DFT results

When LuPO4 (I41/amd) is measured, a = 6.792, c = 5.954 Å (diffraction).
Task: estimate the r2SCAN+rVV10 result for zircon-type lutetium phosphate.
Answer: lattice constant a 6.769 angstrom and lattice parameter c 5.947 angstrom

Task: estimate the LDA result for MnCoNiLi3O6 in #5.
Answer: lattice constant a 4.853 angstrom, lattice constant b 8.447 angstrom, lattice parameter c 4.884 angstrom and lattice angle β 109.43 deg

In experiments on Na2S (Fm-3m), a = 6.539 Å (antifluorite).
Q: What does rVV10 give for antifluorite Na2S in Fm-3m?
A: The lattice constant a is 6.520 angstrom.

Experimentally, USi2 (I41/amd) has a = 3.98 Å (X-ray diffraction).
Q: What does MS2 give for alpha-uranium disilicide?
A: The lattice constant a is 3.849 angstrom and the lattice parameter c is 13.894 angstrom.

Experimentally, VCo3 (P63/mmc) has a = 5.032, c = 12.27 Å (diffraction).
Q: What does r2SCANh give for intermetallic VCo3 in #194?
A: The lattice constant a is 5.110 angstrom and the lattice parameter c is 12.676 angstrom.

In experiments on MnBr2 (P-3m1), a = 3.869 Å (CdI2 type).
Q: What does optB86b-vdW give for MnBr2 (manganese(II) bromide) in #164?
A: The lattice constant a is 3.823 angstrom and the lattice parameter c is 6.224 angstrom.

Experimentally, SiI4 (Pa-3) has a = 12.01 Å (cubic).
Task: estimate the RPBE result for SiI4 in Pa-3 (remark: it relaxed far from the starting structure).
Answer: lattice constant a 14.568 angstrom

Experiment gives HgIn2S4 (Fd-3m) a = 10.83 Å (spinel).
Q: What does RPBE give for mercury indium sulfide thiospinel?
A: The lattice constant a is 11.179 angstrom.